DFT results

We ran phonons at Γ and the response to a field (r²SCAN+rVV10) on LuAl3C3 (P63/mmc) and found that its low-frequency dielectric constant used as input to AMSET is 144.3 and its effective polar optical phonon energy is 59 meV.

We ran DFT-r2SCAN on Pb2MgO5 (Cmcm) and found that its density ρ is 7.40 g/cm3, its formation energy ΔE_cp relative to the most competing phases is 48 meV/atom and its atomization energy per atom is 4.13 eV per atom.

When Ru7B3 (P6_3mc) is calculated with DFT-r2SCAN, the incompressibility is 313 GPa.

When Zn2OSe (I-42d) is calculated with DFT-r2SCAN, the lattice thermal conductivity κ_a at 300 K from r2SCAN BTE calculations is 10.82 W/mK, the lattice thermal conductivity along the b axis at 300 K (BTE, r2SCAN) is 10.82 W/mK, the κ_L along c at 300 K (r2SCAN-BTE) is 12.27 W/mK, the κ-weighted median phonon MFP (r2SCAN, BTE, 300 K) is 94.0 nm, the κ_L (avg., isotopically pure, 300 K, r2SCAN-BTE) is 11.80 W/mK and the four-phonon scattering fraction for heat-carrying modes at 300 K from the Boltzmann transport equation with r2SCAN is 9.7 %.

We ran r²SCAN+U on Ce2AlVO6 (P2_1/c) and found that its average volume per atom is 11.4 Å3/atom.

When Ga2SbS4 (P4/nnc) is calculated with G0W0 with spin-orbit coupling, the theoretical band-gap energy is 3.14 eV.

We ran DFT-r2SCAN on MgSeO3 (Pnma) and found that its incompressibility is 94 GPa.

In the lab, LiH (Fm-3m) shows a shear modulus of 35.9 GPa (polycrystal, 298 K, 6Li isotope, ultrasound) and a Young's modulus of 77.6 GPa (powder, ultrasonic pulse-echo). When LiH (Fm-3m) is calculated with DFT-r2SCAN, the shear modulus of elasticity is 44 GPa and the E is 95 GPa.